Simulation summary

| Compound | Space group | Case | experimental value | Method | Remark | Result |
|---|---|---|---|---|---|---|
| O2 Sn1 | Fddd | - | O2 Sn1 (P42/mnm): volume 11.97 Å³/atom (diffraction) | GGA-PBE | - | volume 23.6 Å³/atom |
| ordered In₀.₅Al₀.₅N | P3m1 | - | In0.5Al0.5N (alloy, wurtzite, P63mc): optical gap 2.56 eV (film, sputtered on sapphire, degenerate n-type 10^20-10^21 cm-3, Burstein-Moss shifted) | GGA-PBE | - | computed band gap 0.68 eV |
| ordered Hg₀.₅Zn₀.₅Se | R3m | - | - | optB86b-vdW | - | volume 26.3 Å³/atom |
| ZnSiO3 | C2/m | -1.5% uniaxial strain along [010] | - | GLLB-SC | - | computed smallest direct gap 5.164 eV |
| P1 Pb1 Se3 | P2₁/c | - | - | HSE06@PBE | - | computed smallest direct gap 2.551 eV |
| As1 Ga2 In2 P2 Sb1 | P1 | - | - | PET-MAD-S 1.6 (machine-learned potential) | - | formation energy -0.33 eV/atom |
| As1 Ga1 | Fm3̄m | on the lattice of InAs | unstrained As1 Ga1 (F-43m): highest zone-centre phonon 268.2 cm⁻¹ (far-infrared ellipsometry) | GFN1-xTB (tight binding) | without LO-TO splitting | highest zone-center phonon frequency 107 cm-1 |
| Ge1 Pd6 Si2 | P6̄2m | - | - | SevenNet-0 (machine-learned potential) | doubtful: it relaxed to a cell whose proportions differ from the given one's by over 8% | volume 15.0 Å³/atom |
| rutile TiO₂ | P4₂/mnm | +1.5% biaxial strain in the (001) plane | - | GGA-PBEsol | - | strain normal to the (001) plane -0.915 % |
| Ag1 O2 Sc1 | P6₃/mmc | - | - | GGA-PBE | - | lowest optical phonon at the zone centre (negative if imaginary) 41.40 cm⁻¹; mean electronic relative permittivity 5.839; long-wavelength refractive index (mean over directions) 2.416; birefringence (extraordinary less ordinary index) -0.087 |
| Ag1 Cr1 S2 | R3m | spins alternating (10-10) planes | - | GGA-PBEsol | - | net magnetic moment 0.00 μB/atom |
| B6 Ga3 Ni20 | Fm3̄m | - | - | GGA-PBE | - | net magnetic moment 0.00 μB/atom |
| PtNi3Ti2Si2 | Pm | - | - | r²SCAN | - | computed band gap 0.00 eV |
| CaCu5-type LaCo₅ | - | - | density 7.983 g/cm³ (CaCu5 type, X-ray density), a = 5.105, c = 3.966 Å | GGA-PBE | - | density 8.285 g/cm³; mean distance to the nearest neighbour 2.530 Å; lattice constant a 5.036 Å; lattice constant c 3.957 Å; mean distance from the Co site to its first shell of neighbours 2.476 Å |
| Zr3Se2S4 | P-1 | -0.5% biaxial strain in the (001) plane | - | r²SCAN+D3(BJ) | - | lattice constant a 6.387 Å; lattice constant b 6.388 Å; lattice constant c 7.012 Å; density 4.382 g/cm³; mean distance to the nearest neighbour 2.584 Å; shortest distance from Se to its first shell of neighbours 2.683 Å |
| C3 Nb1 Ta2 | I4/mmm | - | - | GGA-PBEsol | - | formation energy -0.72 eV/atom |
| Ge1 S4 Sb2 | I4̄m2 | - | - | GGA-PBE | - | formation energy -0.15 eV/atom |
| Al1 C3 Hf5 Si1 | R3m | -1% biaxial strain in the (0001) plane | - | GGA-PBEsol | - | strain normal to the (0001) plane 0.619 % |
| Al3 C3 Mo4 Sc2 | Cmcm | -1.6% biaxial strain in the (001) plane | - | SevenNet-0 (machine-learned potential) | - | energy relative to the unstrained cell 4.662 meV/atom; mean in-plane stress, positive in tension -3.267 GPa |
| TiNbN2 | P4/mmm | +0.5% uniaxial strain along [110] | - | GGA-PBEsol | - | density of states within about 0.2 eV of the Fermi level 0.450 states/eV per atom; mean Fermi velocity 8.130 10⁵ m/s |
| InAl2 | I4/mmm | at 4 GPa | - | PET-OMAD-S (machine-learned potential) | without LO-TO splitting | highest zone-center phonon frequency 294 cm-1 |
| Na1 Nb1 O6 Sb2 | P4mm | - | - | PBE+D3(BJ) | - | computed smallest direct gap 1.248 eV |
| Co2 Ta1 | Fd3̄m | - | volume 12.59 Å³/atom (diffraction) | GGA-PBEsol | - | volume 12.2 Å³/atom |
| Ge1 Se1 | - | 2D sheet, +1% biaxial strain in its plane | - | GGA-PBEsol | - | lowest optical phonon at the zone centre (negative if imaginary) 68.92 cm⁻¹ |